ordered MoTe<sub>1.5</sub>Se<sub>0.5</sub> (P-6m2) (start: r²SCAN) was studied in G0W0@r2SCAN, where its minimum direct gap from r²SCAN-based G₀W₀ equals 0.58 eV and its E<sub>g</sub>,dir − E<sub>g</sub> (G0W0 on r2SCAN) equals 0.00 eV.
MnIrBi<sub>4</sub>(1 0 2) (P2<sub>1</sub>2<sub>1</sub>2) was studied in r2SCAN+rVV10, where its surface energy equals 0.78 J/m^2.
Within r2SCAN, Ta<sub>3</sub>Au(1 1 0) (P4/nmm) (slab: large) is found to have a H adsorption energy (r2SCAN) of -1.18 eV.
Within r2SCAN+rVV10, Sc2BiO (P4/nmm) is found to have a contribution of {001} to the surface area of the equilibrium crystal shape (ECS) of 31 %.
Within r2SCAN, a neutral vacant O site in LiBTeO<sub>5</sub> (P2<sub>1</sub>/c) (O-rich chemical potentials) is found to have a formation energy of 2.27 eV.
Within r2SCAN+rVV10, LiGeSiN<sub>3</sub> (Cc) is found to have a computed band-gap energy of 3.33 eV.
Within r2SCAN+U, scaled to measurement, Mg3Zn5Hf4O16 (P2) (ion: Mn2+) is found to have an E<sub>em</sub>(Mn²⁺) from r²SCAN+U of 2.58 eV.
NaBa<sub>7</sub>MnMo<sub>7</sub>O<sub>32</sub> (P-4) was studied in HSE06, where its computed E<sub>g</sub> (with SOC) equals 2.57 eV.
Within r2SCAN+U, Ca2Ti5O9 (P1) is found to have a bulk modulus B<sub>0</sub> of 165 GPa.
Within r2SCAN, Y(NH<sub>2</sub>)<sub>3</sub> (R-3) is found to have a bulk modulus B<sub>0</sub> of 17 GPa.
SbP (P2/m) was studied in a learned potential, on slabs that it relaxed and DFT didn't, where its area-weighted surface energy of the Wulff shape (MLIP-relaxed slabs, no DFT relaxation) equals 0.44 J/m^2, its area fraction of the dominant facet family in the Wulff shape (MLIP-relaxed slabs, no DFT relaxation) equals 43 %, its flatness of the equilibrium crystal shape from slabs relaxed with a machine-learning potential rather than DFT equals 1.54, its elongation of the Wulff polyhedron based on surface slabs relaxed by a machine-learned force field instead of DFT equals 1.35 and its sphericity of the equilibrium crystal shape from slabs relaxed with a machine-learning potential rather than DFT equals 0.82.
Y4Si2O7S3 (I41/amd) was studied in PBEsol ΔSCF, scaled to measurement, where its est. first 4f-to-5d transition energy of Ce(III) in absorption equals 3.59 eV.